First-principles data

PtFe2Ni (No. 166) by HSE03 -> volume per atom 13.3 A^3/atom
InBiCl6 (No. 149) by HSE06+D3 -> volume per atom 30.6 A^3/atom
Sc3Pd2Ni (P4/mmm) by r²SCAN -> volume per atom 17.1 A^3/atom
Sb2S3 (Fdd2) by r²SCAN (remark: doubtful: it relaxed to a cell whose proportions differ from the given one's by over 8%) -> volume per atom 28.2 A^3/atom; vs experimental value: Sb2S3 (Pnma): volume = 24.22 Å³/atom (128 K, diffraction)
Li2CdSnS3Se (No. 8) by PBEsol -> volume per atom 23.0 A^3/atom
Mg3Al3Sb3SO2 (No. 8) by PBEsol -> volume per atom 22.0 A^3/atom
Ti3Rh2CoAl3 (No. 189) by mBEEF -> volume per atom 14.4 A^3/atom
RbLi2BN2 (No. 139) by PET-OMAD-S+D3(BJ) (machine-learned potential) -> volume per atom 11.7 A^3/atom
Be2Si2Bi3Sb (C2) by HSE06 -> volume per atom 26.2 A^3/atom
ZrTiSe2Te2 (No. 156), +0.5% [11-20] uniaxial strain by rVV10 -> volume per atom 27.2 A^3/atom
Ba2SnPbO6 (C2/m), +1% uniaxial strain along [100] by MACE-MPA-0 (machine-learned potential) -> volume per atom 15.6 A^3/atom
MgNiPtZn (No. 216) by LDA -> volume per atom 13.1 A^3/atom
Hf4RhCd (P4/mmm) by HSE06 -> volume per atom 20.4 A^3/atom
LuSi2NbO8 (No. 119) by r²SCAN -> volume per atom 10.9 A^3/atom
SnTaAsO6 (No. 149) by PBEsol -> volume per atom 11.8 A^3/atom
NaZnSH (No. 166) by MS0 -> volume per atom 16.6 A^3/atom
SrTe (No. 194) by HSE06 -> volume per atom 38.0 A^3/atom
SrRhGa (No. 129) by optB86b-vdW -> volume per atom 23.4 A^3/atom
MgZnS2 (No. 115), +1% biaxial strain parallel to (001) by r²SCAN -> volume per atom 21.2 A^3/atom
Fe4Al3 (No. 139) by r²SCAN -> volume per atom 12.7 A^3/atom
PbZn3Se2Te2 (No. 38) by PET-MAD-S 1.6 (machine-learned potential) -> volume per atom 28.2 A^3/atom
Pb2O3 (No. 14), +2% [100] uniaxial strain by r2SCAN+rVV10 -> volume per atom 15.5 A^3/atom; vs experimental value: unstrained Pb2O3 (P21/c): volume = 15.28 Å³/atom (diffraction)
LiSnP (P3m1) by LDA -> volume per atom 21.1 A^3/atom
GaAlB2N4 (No. 160), +2% biaxial strain parallel to (0001) by BLYP -> volume per atom 9.1 A^3/atom
Mg2Pd3Ga (No. 164) by PBEsol -> volume per atom 15.0 A^3/atom
CaMnRhAs2 (No. 22) by SG4 -> volume per atom 17.0 A^3/atom
AgPb2Br5 (No. 15), 1.5 GPa by PBEsol -> volume per atom 27.2 A^3/atom; vs experimental value: AgPb2Br5 (C2/c) at ambient pressure: volume = 29.22 Å³/atom (diffraction)
In2O3 (No. 194), 4 GPa by PBEsol -> volume per atom 13.1 A^3/atom; vs experimental value: In2O3 (R-3c) at ambient pressure: volume = 12.61 Å³/atom (diffraction)
Nb2Ni4Al3Ge3 (No. 139) by HISS -> volume per atom 13.2 A^3/atom
ReMo2S3Se2Te (No. 8) by vdW-DF3-opt1 -> volume per atom 19.5 A^3/atom
C2F6O3 (No. 2), 4.5 GPa by PET-OMat-S+D3(BJ) (machine-learned potential) -> volume per atom 10.3 A^3/atom; vs experimental value: C2F6O3 (P-1) at ambient pressure: volume = 12.73 Å³/atom (diffraction)
BaTiAsPS8 (P3) by HSE06 -> volume per atom 22.9 A^3/atom